EuRe4Ge2 (space group Pnnm, no. 58) was studied in PBE+U, where its atomic volume equals 17.9 Å³ per atom.
Within r²SCAN, Hf2Ge (space group I4/mcm, no. 140) (-1.6% (110) biaxial strain) is found to have an atomic volume of 18.8 Å³ per atom.
Within MS1, InB3N4 (space group Amm2) is found to have an atomic volume of 9.9 Å³ per atom.
Within PET-MAD-S 1.6 (machine-learned potential), W6NiGa (space group Pm-3, no. 200) is found to have an atomic volume of 15.1 Å³ per atom.
Within SevenNet-l3i5 (machine-learned potential), Nb2Cu (space group I4/mcm) is found to have an atomic volume of 16.3 Å³ per atom.
Within HISS, Sr2FeNbO6 (space group C2/m) (+1.2% uniaxial strain along [010]) (remark: not the ground state) is found to have an atomic volume of 12.4 Å³ per atom.
Within rev-vdW-DF2, SnV2S6 (space group C2/m, no. 12) (opposite spins on successive (010) layers) is found to have an atomic volume of 19.2 Å³ per atom.
Within vdW-DF2, BaGa2Se4 (space group Cccm, no. 66) (+1.5% (010) biaxial strain) is found to have an atomic volume of 32.9 Å³ per atom.
blue gold (AuIn2) (+1.5% (110) biaxial strain) was studied in LDA, where its atomic volume equals 23.0 Å³ per atom. Measurements on unstrained AuIn2 (Fm-3m) find a volume of 22.91 Å³/atom (diffraction).
Ag2CuSiTe4 (space group I-42m) was studied in r²SCAN, where its atomic volume equals 28.7 Å³ per atom.
Within MACE-MPA-0 (machine-learned potential), monoclinic LaTaO4 (space group P21/c) is found to have an atomic volume of 14.0 Å³ per atom. Experiment gives it a volume of 13.59 Å³/atom (diffraction).
CdHg3Te4 (space group I-42m) was studied in r²SCAN, where its atomic volume equals 35.4 Å³ per atom.